Calculated properties

compound & symmetry & system & theory & remark & result & measured \\
\hline
tetragonal NaMnInF$_6$ & P4$_2$nm, tetragonal & - & r2SCAN+U & - & modulus of elasticity in shear 25 GPa; Young modulus 66 GPa & - \\
rhombohedral Hg$_2$W$_3$MoSe$_6$S$_2$ & R-3m, rhombohedral & - & r2SCAN+rVV10 & - & mass per unit volume 8.88 g cm⁻³; decomposition energy (negative if stable) 17 meV/atom; atomisation energy per atom 4.52 eV/atom & - \\
tetragonal AlSb & P4$_2$/mnm, tetragonal & (100) surface plane & r2SCAN+rVV10 & - & surface energy σ 0.55 J/m² & - \\
orthorhombic AuGe & Cmmm, orthorhombic & - & r²SCAN & - & formation energy per atom 0.04 eV/atom & - \\
beta-GaTe & - & - & r2SCAN+rVV10 & - & bulk elastic modulus 26 GPa & GaTe (C2/m): bulk modulus = 30 GPa (lattice constants under pressure) \\
ZnSc8Hf4Zr2N15 & I4/m & - & r²SCAN & - & transparency bandwidth above the lowest plasmon energy 0.60 eV; width of the photon-energy interval showing hyperbolic behaviour 0.00 eV; C* 46; L* 39; CIELAB red–green component 44; CIE b* -14 & - \\
MnGeN2 & I-42d & (213) surface & r²SCAN & may be polar & surface energy σ 1.99 J/m² & - \\
Cs2WO2Cl2F2 & Imm2 & - & HSE06 & - & calculated direct band gap 5.24 eV; calculated E$_{gap}$ with SO coupling 5.12 eV & - \\
monoclinic LiAlSiTe$_4$ & Pm, monoclinic & - & r2SCAN+rVV10 & - & mean atomic volume 30.4 Å3/atom & - \\
stannite Cu2CdSiTe4 & I-42m & temperature: 900, bands: hse06, carriers: electrons, doping: 19 & strained cells' levels (r2SCAN, without spin-orbit coupling) & - & electron deformation potential 5.0 eV & - \\
tetragonal MgNb$_2$O$_6$ & P4$_2$/mnm, tetragonal & - & r²SCAN & without LO-TO splitting & ω$_{max}$(Γ) 864 cm-1 & MgNb2O6 (Pbcn): highest zone-centre phonon = 906.8 cm⁻¹ (powder, doped, Raman) \\
trigonal In$_4$GaAl$_3$Te$_8$I$_4$Br$_4$ & P3m1, trigonal & - & an independent-particle absorption spectrum (r2SCAN+rVV10, shifted to HSE06's gap) & - & calculated absorption onset relative to the band gap 0.63 eV; birefringence (λ = 589 nm) 0.137; refractive index at 589 nm 2.63 & - \\
hexagonal V$_4$CAs$_3$ & P6$_3$/mmc, hexagonal & (10-10) surface plane & PBEsol & - & surface energy σ 2.10 J/m² & - \\
cubic Ca$_6$HfS$_8$ & Fm-3m, cubic & - & r²SCAN & with a line 97% as strong at 247 cm⁻¹ & frequency of the most intense infrared-active mode 209 cm-1 & - \\
orthorhombic CaFeCoB$_6$ & Imm2, orthorhombic & - & r²SCAN & - & formation energy per atom -0.35 eV/atom & - \\
trigonal CrTiNbO$_6$ & P312, trigonal & - & r2SCANh & - & calculated bandgap energy 2.95 eV & - \\
monoclinic CsMnGaF$_7$ & C2, monoclinic & - & r2SCAN+U & - & modulus of elasticity in shear 29 GPa; Young modulus 72 GPa & - \\
In3S2 & C2/m & temperature: 900, bands: hse06, doping: 19 & Boltzmann transport in two models of scattering (r2SCAN's bands fitted to HSE06's, with spin-orbit coupling) & - & two-signed Seebeck coefficient S (T = 900 K) -2 uV/K & - \\
AgMgGaSe3 & Cm & - & AMSET without the carriers' screening of phonons (r2SCAN's bands fitted to HSE06's, with spin-orbit coupling) & - & fraction of electron scattering due to polar phonons in the pure crystal at 600 K 94 %; AMSET n-type PF_best/PF_worst at 600 K and the optimal doping for the best axis 2.0; peak n-type thermoelectric power factor S²σ at 600 K along the most favorable axis, from AMSET 6.0 μW/(cm K²); electron conductivity σ$_n$ at 600 K (10¹⁹ electrons/cm³, AMSET) 140 S/cm; electron drift mobility μ computed using AMSET at a carrier density of 10¹⁹ cm⁻³ and 600 K 88 cm2/V·s & - \\
Hf5Zr3Ti & P-62m & - & r²SCAN & - & mass per unit volume 10.25 g cm⁻³; atomisation energy per atom 5.94 eV/atom; N(E$_F$) 0.735 per eV per atom & - \\
LiFe2Ga2RhO8 & P43212 & (110) surface & r2SCAN+U & - & surface energy σ 1.46 J/m² & - \\
hexagonal Cu$_3$In & P6$_3$/mmc, hexagonal & - & r2SCAN+rVV10 & - & bulk elastic modulus 132 GPa & - \\
TlBaYSi3O9 & P-1 & - & r²SCAN & - & formation energy per atom -3.07 eV/atom & - \\
tetragonal Be$_2$SiO$_4$ & I-42d, tetragonal & - & r²SCAN & - & degree of cancellation of the positive thermal expansivity contribution by negative-γ phonon modes at T = 300 K (r2SCAN meta-GGA) 1 %; mean linear thermal expansion coefficient at 300 K within the full quasi-harmonic approximation (r2SCAN) 3.9 10⁻⁶/K & Be2SiO4 (phenacite, R-3): linear thermal expansion coefficient = 6.4 10⁻⁶/K \\